Computed values

* trigonal MgAl2CGe [P3m1, no. 156], under uniaxial strain of -2.4% in the [0001] direction: LDA density of states within about 0.2 eV of the Fermi level 0.165 states/eV per atom, energy relative to the unstrained cell 2.521 meV/atom, uniaxial stress, positive in tension -2.478 GPa
* tetragonal NiCuAl2 [P4/mmm, no. 123], (001)-plane biaxial strain: -2%: MACE-MPA-0 (machine-learned potential) lowest optical phonon at the zone centre (negative if imaginary) 132.1 cm⁻¹
* tetragonal sodium carbide [I4_1/acd, no. 142], (001)-plane biaxial strain: +1.5%: PBE strain normal to the (001) plane -0.838 %
* tetragonal BaCaTi2O6 [P4/mmm, no. 123], under uniaxial strain of -0.8% in the [110] direction: CHGNet 0.3.0 (machine-learned potential) volume 12.4 Å³ per atom
* monoclinic MnFe7 [P2/m, no. 10], (001)-plane biaxial strain: +1%: PBE longest distance from Fe to its first shell of neighbours 2.480 Å, strain normal to the (001) plane -0.786 %
* monoclinic ordered InP0.875As0.125 [Cm, no. 8]: rSCAN (remark: doubtful) mean electron effective mass 0.22 electron masses
* tetragonal strontium hafnate [P4/mbm, no. 127]: PBE0@PBE calculated band gap 6.22 eV [measured: SrHfO3 (cubic perovskite, Pm-3m): band gap = 6.1 eV]
* VS2 [P63/mmc]: LDA (remark: doubtful) volume 15.4 Å³ per atom
* tetragonal Ba2HfNbO6 [P4/mmm, no. 123], shear strain of +4.5% between the [001] and [110] directions: AM05 calculated band gap 0.00 eV
* tetragonal Mg2ZrTiO6 [I4/m, no. 87]: PBE+U (remark: doubtful) hole mass (harmonic mean over directions) 0.915 m_e
* Ge3N4 [I-43d]: PBEsol calculated smallest direct gap 1.871 eV
* cubic perovskite rubidium zinc fluoride, (111)-plane biaxial strain: +1%: HSE06@PBE calculated smallest direct gap 6.923 eV
* Mg2Cl3Br [P3m1]: PBE+D3(BJ) lattice constant a 3.676 Å, lattice constant c 11.91 Å, density 2.797 g/cm³, mean distance to the nearest neighbour 2.538 Å
* hexagonal InGaO3 [P6_3/mmc, no. 194], under uniaxial strain of +1.5% in the [0001] direction: PBEsol mean transverse strain -0.439 %
* monoclinic Ni3Sn2In2 [C2/m, no. 12]: PET-OMat-S (machine-learned potential) volume 18.2 Å³ per atom
* orthorhombic B3As2Sb [Imm2, no. 44]: revPBE+D3(BJ) bulk modulus 127 GPa
* rock-salt HfN [Fm-3m]: r2SCAN+SOC volume 11.5 Å³ per atom [measured: volume = 11.53 Å³/atom (diffraction)]
* monoclinic zirconium orthosilicate [P2, no. 3]: PBE calculated smallest direct gap 4.669 eV
* rhombohedral ordered Ga0.25In0.75As [R3m, no. 160]: PBEsol formation energy -0.23 eV per atom
* tetragonal K2TaNbO6 [P4/mmm, no. 123], (110)-plane biaxial strain: +1%: PBEsol volume 12.9 Å³ per atom
* coesite (silicon dioxide), (001)-plane biaxial strain: -1.5%: MACE-MPA-0 (machine-learned potential) energy relative to the unstrained cell 3.605 meV/atom, mean in-plane stress, positive in tension -3.296 GPa
* rhombohedral Hg7S4Se3 [R3m, no. 160]: PBEsol+D3(BJ) formation energy -0.31 eV per atom
* trigonal Ge2Ga2Te5 [P-3m1, no. 164], (0001)-plane biaxial strain: +2.4%: revTPSS calculated band gap 0.00 eV
* monoclinic SnCSi2O8 [C2, no. 5], (001)-plane biaxial strain: -1.5%: PBE longest distance from Si to its first shell of neighbours 1.656 Å, strain normal to the (001) plane 0.860 %